First-principles data

Task: estimate the r²SCAN+rVV10 result for a (311) slab of Cs2NaSbF6 (Fm-3m).
Answer: E_surf 0.3 J m⁻²

Q: What does MPB, on r²SCAN with the gap of HSE06 give for BeSbAs (P41212)?
A: The smallest centre-to-centre separation of a waveguide pair at λ = 1550 nm is 1072 nm.

Task: estimate the DFT (r2SCAN) result for CuGaGeSiAs4 (I-4).
Answer: calculated energy gap 0.2 eV

Task: estimate the DFT (r2SCAN) result for RuGaAl (P4/nmm).
Answer: mean atomic volume 14 Å3/atom

When Cs2NaBiCl6 (Fm-3m) is measured, the optical gap is 3.42 eV (UV-vis absorption).
Task: estimate the G0W0 with spin-orbit coupling result for Cs2NaBiCl6 (Fm-3m).
Answer: calculated energy gap 5.2 eV

Task: estimate the r²SCAN+rVV10 result for Y5Ru2Bi (I4/mcm).
Answer: ΔH_f -0.5 eV atom⁻¹

Q: What does r²SCAN+rVV10 give for HgIn4P4S (R3m)?
A: The lattice thermal conductivity along the a axis at 300 K from the Boltzmann transport equation with r2SCAN is 6.45 W m-1 K-1, the r2SCAN lattice thermal conductivity κ_L in the b direction at 300 K from the phonon Boltzmann equation is 6.45 W m-1 K-1, the κ_L along c at 300 K (r2SCAN-BTE) is 1.47 W m-1 K-1, the mean free path above which phonons carry half of the heat at 300 K (Boltzmann transport, r²SCAN) is 27.5 nm, the isotopically pure average lattice thermal conductivity at 300 K (r2SCAN, BTE) is 4.81 W m-1 K-1 and the r2SCAN BTE 4ph share of heat-carrying phonon scattering at T = 300 K is 24.5 %.

Task: estimate the DFT (r2SCAN) result for HoTm6S8 (Fm-3m).
Answer: ΔH_f -2.3 eV atom⁻¹

Q: What does r²SCAN with independent particles and G0W0's gap, at 589 nm give for LiAu (F-43m)?
A: The birefringence Δn at 589 nm for a photon energy below the direct gap is 0.000 and the sub-direct-gap refractive index n(589 nm) is 2.64.

Q: What does the bands' velocities (r²SCAN, with PBEsol's spin-orbit correction) give for SrAuIn6 (P4/mmm)?
A: The plasma frequency ω_p (r²SCAN, with any spin-orbit correction) is 4.84 eV.

Task: estimate the r²SCAN+U result for Ba3Cu2O5 (Immm).
Answer: mean atomic volume 16 Å3/atom

Task: estimate the r²SCAN+rVV10 result for ScSnS2 (R-3m).
Answer: intermediate-to-maximum principal plasma frequency ratio 1, solar absorptance of a flat surface 57 %, daylight transmittance at a film thickness of 200 nm 1 %, localized surface plasmon resonance quality factor −ε_1/ε_2 at 555 nm 0.00, power reflection coefficient at 555 nm 27 % and reflectance difference between polarizations at 555 nm 22 points

Task: estimate the an optimally tuned hybrid with spin-orbit coupling result for Zn7O6S (P63).
Answer: calculated energy gap 3.6 eV

Q: What does r²SCAN+D4 give for Bi3S4 (R-3m)?
A: The max. eigenvalue of the ω_p tensor is 3.54 eV, the bulk resistivity times mean free path, ρ_0λ is 32.3 10⁻¹⁶ Ω m², the resistivity–mean free path product along the most favorable axis is 22.6 10⁻¹⁶ Ω m² and the highest ρλ among the transport axes is 232.8 10⁻¹⁶ Ω m².

Q: What does hybrid DFT (HSE06) give for Cs3LiHfO4 (P21/m)?
A: The calculated energy gap is 3.3 eV.

Q: What does DFT (r2SCAN) give for ZrSn3O8 (Pmn21)?
A: The lattice thermal conductivity along the a axis at 300 K from the Boltzmann transport equation with r2SCAN is 31.80 W m-1 K-1, the r2SCAN lattice thermal conductivity κ_L in the b direction at 300 K from the phonon Boltzmann equation is 20.28 W m-1 K-1, the κ_L along c at 300 K (r2SCAN-BTE) is 21.84 W m-1 K-1, the mean free path above which phonons carry half of the heat at 300 K (Boltzmann transport, r²SCAN) is 59.0 nm, the isotopically pure average lattice thermal conductivity at 300 K (r2SCAN, BTE) is 25.45 W m-1 K-1 and the r2SCAN BTE 4ph share of heat-carrying phonon scattering at T = 300 K is 4.0 %.